C10O10Mn2 (C2/c): theory against experiment

Volume: calculated: rVV10 14.86 Å³/atom; r2SCAN+rVV10 14.34 Å³/atom | experiment: 15.26 Å³/atom (diffraction); 16.10 Å³/atom (diffraction)